With RPBE, we obtain for the (100) surface of orthorhombic PtSi [Pnma] (5.7 Å film) (remark: doubtful: it includes the strain energy of another functional's geometry) an E_surf of 1.39 J/m^2.

With PBE+D3(BJ), we obtain for Pt2SSe2Te [Pm] a near-Fermi-level density of states (DOS, window half-width ≈ 0.4 eV) of 0.281 states/eV per atom, a Hill shear modulus of 40.83 GPa and a modulus of elasticity (Hill average) of 101.7 GPa.

Calculations on InSbSe₃ [R3m] with PBE+D4 (remark: without LO-TO splitting) yield a top zone-centre optical mode of 207 cm^-1.

With PBEsol, we obtain for the InGa₂P₂As(100) surface [Imm2] (film 4.0 angstroms in thickness) a theoretical Eg of 1.76 eV.

Calculations on the LiPd(112̄0) surface [P6̄m2] (film 8.2 angstroms in thickness) with PBEsol yield an average distance from each atom to its closest neighbor of 2.580 Å, a slab thickness between the outermost nuclei of 7.545 Å and a closest atom–atom distance of 2.497 Å.

Calculations on Sb2SeTe2 [R3m] with HSE06@PBE yield a theoretical Eg of 0.22 eV. Experiment gives Sb2SeTe2 (alloy, R-3m) a band gap of 0.42 eV (98 K, FTIR).

Calculations on Sb at the Si position (Sb_Si) (9-fold site) in alpha-pentatantalum trisilicide (doped with 8.33% antimony) with PBEsol yield a near-Fermi-level density of states (DOS, window half-width ≈ 0.4 eV) of 0.396 states/eV per atom.

Calculations on the (101) surface of RhCo2Pt3 [P4/mmm] (10.6 Å film) with LDA (remark: doubtful: it includes the strain energy of another functional's geometry) yield an E_surf of 2.86 J/m^2.

Calculations on neutral antisite Cu on the As sublattice (Cu_As) in Cu₄SbAs [P4mm] (supercell of 24 atoms) with PBE yield an average outward displacement of the defect's nearest neighbors of -0.022 Å and a maximum host-atom displacement of 0.144 Å.

With PBE, we obtain for lutetium fluoride [P3̄m1] (remark: doubtful) a theoretical minimum vertical band gap of 6.825 eV.

Calculations on Re₂SiGe [P2₁] with PBE yield a near-Fermi-level density of states (DOS, window half-width ≈ 0.2 eV) of 0.714 states/eV per atom.

With r2SCAN, we obtain for the ZrNiAl(101̄0) surface [P6̄2m] (film 17.9 angstroms in thickness) an electron work function of 3.72 eV.

With r2SCAN+rVV10, we obtain for the GaBN₂(112̄0) surface [P3m1] (film 8.6 angstroms in thickness) a theoretical Eg of 2.42 eV.

Calculations on the (11-20) surface of GaAlNAs [P3m1] (3.6 Å film) with rev-vdW-DF2 yield an E_surf of 0.27 J/m^2.

With optB88-vdW, we obtain for sulfur [Pm3̄m] a mean atomic volume of 17.9 Å³/atom. Experiment gives S (Fddd) a volume of 25.52 Å³/atom (diffraction).

With PBEsol, we obtain for the PtPdSi(100) surface [I4̄m2] (film 6.0 angstroms in thickness) (remark: doubtful) a near-Fermi-level density of states (DOS, window half-width ≈ 0.2 eV) of 0.229 states/eV per atom.

Calculations on the (110) surface of TaVWSi6 [I4mm] (4.5 Å film) with PBEsol yield an E_surf of 2.29 J/m^2.

With PBEsol, we obtain for PtAu [P4/mmm] (remark: doubtful) a near-Fermi-level density of states (DOS, window half-width ≈ 0.4 eV) of 0.798 states/eV per atom.

With PBE+D3(BJ), we obtain for LaTe3 [Cmcm] a near-Fermi-level density of states (DOS, window half-width ≈ 0.2 eV) of 0.252 states/eV per atom.

Calculations on a nanosheet of Hf₂PS₂Cl with r2SCAN+rVV10 (remark: doubtful) yield a VBM depth below vacuum of 5.56 eV.

Calculations on the (010) surface of NbMo2 [Fmmm] (6.8 Å film) with SevenNet-0 (machine-learned potential) yield an E_surf of 2.55 J/m^2.

Calculations on the wurtzite mercury selenide(101̄0) surface (film 15.1 angstroms in thickness) with PET-OMAD-S (machine-learned potential) yield an E_surf of 0.16 J/m^2.

With LDA, we obtain for the (001) face of stishovite (silica) (film 4.0 angstroms in thickness) an electron affinity (EA) of 5.11 eV. In experiments on SiO2 (phase not stated), the electron affinity is 0.9 eV.

Calculations on the B1 lead selenide(001) surface (film 12.3 angstroms in thickness) with PBEsol yield an average distance from each atom to its closest neighbor of 2.864 Å, a slab thickness between the outermost nuclei of 9.044 Å and a closest atom–atom distance of 2.850 Å.